Computed values

| compound | symmetry | case | measured | method | remark | result |
|---|---|---|---|---|---|---|
| tetragonal PdIn2Br4Cl2 | No. 139 | uniaxial strain ∥ [001]: -1.5% | - | DFT-HSE06 | - | calculated band gap 0.8 eV |
| trigonal ScTi3Bi2P2 | No. 156 | - | - | WC | - | calculated band gap 0.0 eV |
| rhombohedral Ga4AlPN6 | No. 146 | fixed Ga4AlBN6 cell | - | r2SCAN+rVV10 | doubtful | hole mass (harmonic mean over directions) 4.460 m_e |
| LiHfRhSn | F-43m | - | - | DFT-PBEsol | - | calculated smallest direct gap 1.929 eV |
| Mg2Zn2SeTe3 | P-4m2 | - | - | DFT-PBEsol | - | hole mass (harmonic mean over directions) 0.313 m_e; shear modulus (Hill average) 16.02 GPa; Young's modulus (Hill average) 42.98 GPa; elastic constant C11 72.97 GPa; elastic constant C12 23.00 GPa |
| orthorhombic Ru4PtCu3Al8 | No. 38 | - | - | DFT-r2SCAN | - | density 7.873 g/cm³; mean distance to the nearest neighbour 2.544 Å; lattice constant a 3.038 Å; lattice constant b 5.918 Å; lattice constant c 23.60 Å; mean distance from the Pt site to its 8 nearest neighbours 2.631 Å |
| LaOsSbO6 | P312 | - | - | vdW-DF-cx | - | calculated band gap 0.3 eV |
| monoclinic C2H8IN | No. 12 | at 4.5 GPa | - | HSE06+D3(BJ) | without LO-TO splitting | highest zone-center phonon 3207 cm⁻¹ |
| trigonal Pt2Al3 | No. 164 | uniaxial strain ∥ [0001]: -1.2% | - | PET-OMat-S (machine-learned potential) | - | energy relative to the unstrained cell 1.660 meV/atom; uniaxial stress, positive in tension -2.767 GPa |
| ZrIr6Al | P4/mmm | +1% uniaxial strain along [001] | - | DFT-r2SCAN | - | density of states within about 0.2 eV of the Fermi level 0.822 states/eV per atom; energy relative to the unstrained cell 1.036 meV/atom; uniaxial stress, positive in tension 2.107 GPa |
| cubic RhZn7 | No. 225 | - | - | SG4 | - | volume 14 Å³ per atom |
| orthorhombic Cr2CN | No. 59 | - | - | PET-OMat-S (machine-learned potential) | - | volume 8 Å³ per atom |
| orthorhombic Rb2Ag2SnSe4 | No. 21 | - | - | DFT-HSE06 | - | formation energy -0.7 eV per atom |
| monoclinic HfAu4Ag | No. 12 | - | - | GAM | - | volume 19 Å³ per atom |
| W4S4Te3Se | Cm | -0.8% uniaxial strain along [010] | - | r2SCAN+D3(BJ) | - | lattice constant a 27.11 Å; lattice constant b 3.282 Å; lattice constant c 5.734 Å; density 8.827 g/cm³; mean distance to the nearest neighbour 2.518 Å; shortest distance from W to its first shell of neighbours 2.433 Å |
| tetragonal AuInGeSe4 | No. 82 | - | - | DFT-r2SCAN | - | volume 26 Å³ per atom |
| stannite-type Cu2ZnGeSe4 | - | uniaxial strain ∥ [110]: +1% | - | DFT-r2SCAN | - | energy relative to the unstrained cell 0.556 meV/atom; uniaxial stress, positive in tension 0.810 GPa |
| monoclinic ordered Bi2Te2Se0.5S0.5 | No. 10 | uniaxial strain ∥ [010]: -2.25% | - | HSE06+D3 | - | longest distance from Bi to its first shell of neighbours 3.058 Å; mean transverse strain 0.751 % |
| Cr3Ir13 | Amm2 | - | - | PET-OMat-S (machine-learned potential) | - | lowest optical phonon at the zone centre (negative if imaginary) 82.33 cm⁻¹ |
| orthorhombic MgAl2O4 | No. 63 | - | bulk modulus = 219 GPa (powder, synchrotron X-ray diffraction in a diamond anvil cell) | rigid-ion Morse (force field) | - | bulk modulus 233 GPa |
| tetragonal Fe9Co2Pd | No. 123 | - | - | optPBE-vdW | - | magnetic moment 2.2 μB per atom |
| tetragonal ordered TiIn0.8Ga0.2 | No. 123 | uniaxial strain ∥ [110]: +3% | - | DFT-HSE06 | - | density of states within about 0.2 eV of the Fermi level 0.385 states/eV per atom |
| rhombohedral Ba2CaB2O6 | No. 166 | - | - | TPSS | - | hole mass (harmonic mean over directions) 1.576 m_e |
| orthorhombic C3H3BrO2 | No. 36 | - | - | r2SCAN+D3(BJ) | doubtful | hole mass (harmonic mean over directions) 5.351 m_e |
| LuAgO2 | P63/mmc | - | - | DFT-r2SCAN | - | bulk modulus 124 GPa |
| monoclinic ordered In0.25Ga0.5Al0.25As | No. 6 | uniaxial strain ∥ [100]: -0.75% | - | DFT-PBEsol | - | energy relative to the unstrained cell 0.431 meV/atom; uniaxial stress, positive in tension -0.718 GPa |
| trigonal Ca2PdAu3Al2 | No. 156 | - | - | DFT-r2SCAN | - | volume 21 Å³ per atom |
| tetragonal BaMn2PSb | No. 107 | - | - | MACE-MPA-0 (machine-learned potential) | - | shear modulus (Hill average) 32.78 GPa; Young's modulus (Hill average) 81.72 GPa; elastic constant C11 78.25 GPa; elastic constant C12 26.60 GPa; elastic constant C13 47.85 GPa; elastic constant C33 98.45 GPa |
| tetragonal BaCu2Se4 | No. 88 | - | - | MACE-MPA-0 (machine-learned potential) | - | lowest optical phonon at the zone centre (negative if imaginary) 38.64 cm⁻¹ |
| NaTiS2 | P-3m1 | - | - | DFT-HSE06 | doubtful: a missing or small moment may come from starting with too little spin, or none | density of states within about 0.2 eV of the Fermi level 0.463 states/eV per atom; mean Fermi velocity 4.182 10⁵ m/s |
| Ta3Mn2Ag | P4/mmm | on the lattice of Hf3Mn2Ag | - | DFT-HSE06 | - | density of states within about 0.2 eV of the Fermi level 0.580 states/eV per atom |
| LiTaO2 | P3m1 | P3m1 order with 38% unlike pairs | - | SCAN | - | density of states within about 0.4 eV of the Fermi level 0.252 states/eV per atom |